DFT results

With r²SCAN+rVV10, we obtain for Mg2P2Se6 [R-3] a heat of formation of -0.73 eV per atom.

Calculations on rhombohedral NbKN₂ [R3̄m] (temperature: 600, bands: hse06, doping: 21) with Boltzmann transport with scattering in proportion to the density of states (r²SCAN's bands fitted to HSE06's, with spin-orbit coupling) yield a Seebeck coefficient α with DOS-proportional scattering at an n-type doping level of 10²¹ cm⁻³ and 600 K of -40 uV/K and a Seebeck coefficient at 600 K and a hole concentration of 10²¹ cm⁻³ with a scattering rate proportional to the density of states of 9 uV/K.

With DFT-HSE06, we obtain for orthorhombic Al₂ZnAs₄ [Pna2₁] a calculated smallest direct band-gap energy Eg,dir of 2.11 eV.

With r²SCAN, for the best-conducting or the mean polarisation, we obtain for tetragonal TiScN₂ [P4/nmm] a ħω_p of the lowest plasmon (most conductive polarisation or polarisation average) of 1.89 eV.

Calculations on hexagonal Ga₃Pd₂Dy [P6/mmm] with DFT-r2SCAN (remark: 4f levels left out) yield a calculated energy band gap of 0.00 eV.

Calculations on Ca3BN4 [Pmmm] with DFT-PBEsol yield an average volume per atom of 14.3 Å³/atom.

With r²SCAN+rVV10, we obtain for monoclinic HfS₂I₂ [C2/m] a heat of formation of -1.05 eV per atom.

With phonons alone in r²SCAN, at 300 K, we obtain for rhombohedral Ta₄C₃ [R3m] an electronic mean free path ℓ at T = 300 K calculated with r²SCAN of 8.8 nm.

With DFT-HSE06, we obtain for tetragonal InBr [I4₁/amd] a calculated energy band gap of 1.35 eV. Experiment gives InBr (Cmcm) a band gap of 2.13 eV (single crystal, 2 K, wavelength-modulated absorption).

Calculations on Li3P2 [I4/mmm] with DFT-r2SCAN yield a calculated energy band gap of 0.00 eV.

Calculations on hexagonal Rh₆TiSiB₃ [P6̄m2] with DFT-r2SCAN yield a crystal density of 9.31 g/cm3, a formation energy ΔEcp relative to the most competing phases of 193 meV/atom, a cohesive energy (E_coh) of 5.98 eV per atom and a density of states at the Fermi level of 0.57 per eV per atom.

Calculations on cubic Tc₃UC [Pm3̄m] with DFT-r2SCAN yield a hyperbolic bandwidth of 0.00 eV, a CIE 1976 a,b chroma of 3, a CIE L* of 83, an a* (CIE 1976 L*a*b*) of -2, a b* of 2 and a plasma energy (minimum over polarisation directions) of 4.52 eV.

Calculations on A15 Nb₃Ge [Pm3̄n] with DFT-r2SCAN yield a crystal density of 8.57 g/cm3, a formation energy ΔEcp relative to the most competing phases of 50 meV/atom and a density of states at the Fermi level of 1.34 per eV per atom. As measured, Nb3Ge (Pm-3n) has a density of 8.47 g/cm³ (β-W type, X-ray density).

Calculations on monoclinic Lu₃TlRb₂O₆ [C2/m] with DFT-r2SCAN yield a crystal density of 8.49 g/cm3 and a cohesive energy (E_coh) of 5.61 eV per atom.

With GW (G₀W₀@r²SCAN), we obtain for scheelite-type ScLiF₄ (start: r²SCAN) a calculated energy band gap of 11.24 eV.

With r²SCAN+rVV10 with independent particles and HSE06's gap, we obtain for tetragonal SrBr₂F [I4/mmm] a high-frequency dielectric constant ε∞ in the independent-particle approximation of 2.91, a Vd of 28.0, a polarization anisotropy of the absorption onset of 0.20 eV, a photovoltaic efficiency limit for an absorber thickness of 500 nm of 0.3 % and an absorption coefficient at 589 nm of 0.00 per μm.

With DFT-r2SCAN, we obtain for tetragonal ThAsS [P4/nmm] a phonon-limited resistivity along the most conductive direction at 300 K of 25.36 μΩ cm, a ρ_max/ρ_min over crystal directions of 6.67, a r2SCAN electron-phonon resistivity at 77 K in the Ziman approximation of 7.57 μΩ cm, a r2SCAN phonon-limited TCR at 300 K of 0.34 % per K, an electron transport lifetime τtr at 300 K (Drude model, r2SCAN) of 4.9 fs and a Drude plasma frequency calculated with r2SCAN of 5.30 eV.

With DFT-r2SCAN, we obtain for MoAl [P4/mmm] a crystal density of 6.72 g/cm3, a cohesive energy (E_coh) of 4.69 eV per atom and a density of states at the Fermi level of 0.606 per eV per atom.

Calculations on Tl2PdSe2 [Pbam] with r²SCAN+rVV10 yield a heat of formation of -0.43 eV per atom.

With DFT-HSE06, we obtain for K2SiSb2 [Ibam] a calculated smallest direct band-gap energy Eg,dir of 1.13 eV.

Calculations on CdI2-type GeI₂ [P3̄m1] with vdW-DF-cx yield a net magnetization of 0.00 μ_B/atom.

With r²SCAN+rVV10, we obtain for LiCaScN2 [P3m1] a net magnetization of 0.00 μ_B/atom.

With r²SCAN, of the electrons alone, at long wavelengths, we obtain for orthorhombic TlCl [Cmcm] a double refraction of 0.145 and a refr. index of 2.182. Experiment gives TlCl (Pm-3m) a refractive index of 2.247 (at 589 nm, 298 K).

With DFT-r2SCAN, we obtain for tetragonal Hg₃TiLi₂ [P4/mmm] (remark: the magnetic order is undecided) a net magnetization of 0.21 μ_B/atom.

With DFT-r2SCAN, we obtain for olivine-type Mg₂GeS₄ an average volume per atom of 20.6 Å³/atom.

With DFT-r2SCAN, we obtain for triclinic WMgO₄ [P1̄] an average volume per atom of 12.7 Å³/atom. Measurements on WMgO4 (P2/c) find a volume of 11.00 Å³/atom (diffraction).

With DFT-HSE06, we obtain for rhombohedral TlNaO [R3̄m] a calculated smallest direct band-gap energy Eg,dir of 2.35 eV, a crystal density of 6.97 g/cm3 and a formation energy ΔEcp relative to the most competing phases of 56 meV/atom.

With r²SCAN+rVV10, we obtain for Mg2GaTe2I3 [P3m1] (remark: or more) a hole effective mass in the heaviest direction of 50 m_e.

With DFT-HSE06, we obtain for Pb2CdTeO6 [R-3] a calculated energy band gap of 3.32 eV.

With DFT-r2SCAN, we obtain for hexagonal Ni₂Co₃La [P6/mmm] (remark: the magnetic order is undecided) a maximum on-site magnetic moment of 1.80 Bohr magnetons, a μ0M of 0.69 T, an abs((N_↑ − N_↓)/(N_↑ + N_↓)) at EF of 65 % and an E(lowest non-FM order) − E(FM) of 1 meV per magnetic atom.

With DFT-r2SCAN, we obtain for orthorhombic K₂GeAs₂ [Ibam] an optical permittivity ε_opt of 6.13.

Calculations on hexagonal NiCaAs [P6̄m2] with DFT-r2SCAN yield an average volume per atom of 19.3 Å³/atom.